- GeSi$_7$ in Cmm2, no. 35: PET-MAD-S 1.6 (machine-learned potential) mean atomic volume 21.6 A^3/atom
- AlInN$_2$ in P3m1, no. 156, Al-site Mg, substitution level 1/9: MACE-MPA-0+D3(BJ) (machine-learned potential) energy of substitution 1.56 eV
- ZnGeHf$_2$O$_6$ in R3, no. 146: PBEsol (remark: doubtful) lattice parameter c 14.20 Å
- AlGaInP$_3$(11-20) in P3m1, no. 156, 4.0 Å thick film: PBEsol IP 5.67 eV
- MoWS$_4$ in Cmmm, no. 65: PBEsol calculated band gap 0.00 eV; vs observed: MoWS4 (alloy, P63/mmc): band gap = 1.4 eV (photoluminescence at ambient conditions)
- Ta$_2$HfSrO$_8$ in Cm, no. 8: LAK (remark: doubtful: it includes the strain energy of another functional's geometry) ΔH$_f$ -3.40 eV/atom
- lithium thiogallate(110) in I-42d, no. 122, 6.0 Å thick film: optB88-vdW IP 6.21 eV
- HfNbCN in R3m, S substituting for N, 1 in 7: r2SCAN lattice parameter a 3.217 Å, lattice parameter c 15.91 Å, average distance from the dopant site to its 6 nearest neighbors 2.473 Å, lattice volume change on a per-atom basis 3.568 %
- vanadium dioxide(R), (100) facet, 6.8 Å thick film: r2SCAN (remark: doubtful: it includes the strain energy of another functional's geometry) surface formation energy 0.84 J/m²
- TiZr$_3$O$_8$ in I-42m, no. 121, neutral O monovacancy (4-fold site), 24 atoms per supercell, pure elements as reference: SevenNet-0 (machine-learned potential) formation energy 5.51 eV
- Sb$_2$SeS$_2$ in Pnma, no. 62: PBE+D3(BJ) m$_h$* (harmonic average over directions) 1.475 m0, alloy formation enthalpy from the Pnma parent compounds Sb$_2$Se$_3$ and Sb$_2$S$_3$ 2.005 meV per atom
- Ni2Cu3Al5 in P4/mmm, (110) surface, 8.3 Å film: SevenNet-0 (machine-learned potential) surface formation energy 0.96 J/m²
- Si$_2$CN$_4$(100) in Aea2, no. 41, 8.3 Å thick film: optB88-vdW calculated smallest direct gap 3.675 eV
- Hf$_3$Se$_5$Te in R3, no. 146, 2D slab, 2-layer: PBE+D3(BJ) (remark: doubtful) IP 5.15 eV
- MoW$_2$(10-10) in P-3m1, no. 164, 3.9 Å thick film: PBE DOS near E$_F$ (about ±0.2 eV) 1.017 states/eV per atom
- Zr$_4$Hf in P-6m2, no. 187, Hf-site Y, x_Y = 25%: PBEsol DOS near E$_F$ (about ±0.4 eV) 1.113 states/eV per atom
- Ta3Nb in Fm-3m: PBEsol longitudinal wave velocity of the polycrystalline aggregate 4.385 km s⁻¹, transverse elastic wave velocity in the polycrystal 2.075 km s⁻¹, Debye temperature Θ$_D$ from the average sound velocity 267.1 K; vs observed: Nb0.25Ta0.75 (alloy, Im-3m): Debye temperature = 260 K
- Bi$_2$SnInAu$_2$(11-20) in R3m, no. 160, 9.4 Å thick film: r2SCAN DOS near E$_F$ (about ±0.2 eV) 0.491 states/eV per atom
- schreibersite (triiron phosphide), neutral Fe monovacancy (next to 10 Fe and 4 P), cell size N$_{atoms}$ = 32: PBEsol average displacement of first-nearest-neighbor atoms away from the defect site -0.026 Å, displacement d$_{max}$ of the most displaced host atom 0.096 Å
- CdCr$_6$Ge in Pm-3, no. 200: PET-OMat-S (machine-learned potential) mean atomic volume 12.9 A^3/atom
- BiSbSeTe$_2$ in R3m, no. 160: PET-MAD-S 1.6+D3(BJ) (machine-learned potential) min. optical phonon freq. at Γ (imag. as negative) 40.20 cm^-1
- ScBi$_2$SbSe$_2$Te$_4$ in Pm, no. 6, 2D slab, 1-layer: PBE+D3(BJ) energy of cleavage 0.40 J/m²
- Ti$_2$ZrMo$_2$N$_5$ in C2/m, no. 12: PBEsol mean atomic volume 10.1 A^3/atom
- AlGaO3 in R-3, (0001) surface, 13.3 Å film: SevenNet-0 (machine-learned potential) surface formation energy 0.90 J/m²
- 6H-zinc sulfide(10-10), 10.8 Å thick film: PBEsol IP 5.09 eV; vs observed: ZnS (phase not stated): ionisation energy = 7.5 eV (photothreshold)
- lithium bismuthide(10-11) in P6$_3$/mmc, no. 194, 11.2 Å thick film: PBE surface formation energy 0.61 J/m²
- 3C-silicon carbide, neutral C-on-Si antisite, cell size N$_{atoms}$ = 54: PBEsol average displacement of first-nearest-neighbor atoms away from the defect site -0.205 Å, displacement d$_{max}$ of the most displaced host atom 0.205 Å
- Pb$_4$SSe$_3$(110) in P4/mmm, no. 123, 6.0 Å thick film: PBEsol average nearest-neighbor distance 2.748 Å, geometric slab thickness excluding atomic radii 2.831 Å, minimum interatomic distance 2.650 Å
- Zn$_4$MgO$_5$ in I4/mmm, no. 139: r2SCAN lattice parameter a 3.010 Å, lattice parameter c 21.28 Å, mass per unit volume 6.301 g/cm3, average nearest-neighbor distance 2.121 Å, minimum interatomic distance 2.107 Å
- B2 RuAl(110) in Pm-3m, no. 221, 8.4 Å thick film: PBE workfunction 4.54 eV
- PtSeTe in P3m1: r2SCAN DOS near E$_F$ (about ±0.4 eV) 0.292 states/eV per atom
- MgO in Fm-3m, Fe substituting for Mg, 1 in 27: r2SCAN net μ$_{spin}$ per cell 3.999 μB, highest spin magnetic moment among all atomic sites 3.609 μB